Benchmark for BaFe12O19 (P63/mmc)

Volume. Calculations give 10.59 Å³/atom with HSEsol, 11.12 Å³/atom with LAK, 10.97 Å³/atom with r²SCAN+U, 10.77 Å³/atom with r²SCAN, 10.74 Å³/atom with r²SCAN0, 10.88 Å³/atom with HSE06, 10.69 Å³/atom with r²SCAN+rVV10, 10.79 Å³/atom with r²SCANh, 11.19 Å³/atom with revPBE, 10.86 Å³/atom with GGA-PBE, 8.94 Å³/atom with LDA, 11.31 Å³/atom with RPBE, 9.42 Å³/atom with GGA-PBEsol and 10.87 Å³/atom with PBE0. Measurements give 10.75 Å³/atom (diffraction).

Density. Calculations give 5.26 g/cm³ with r²SCAN+U. In the lab it is 5.28 g/cm³ (magnetoplumbite, M, 298 K, X-ray).

Poisson's ratio. Calculations give 0.31 with r²SCAN+U. Experiment gives 0.28 (ceramic, 296 K, sintered magnet) and 0.3 (magnetoplumbite, single crystal, 293 K).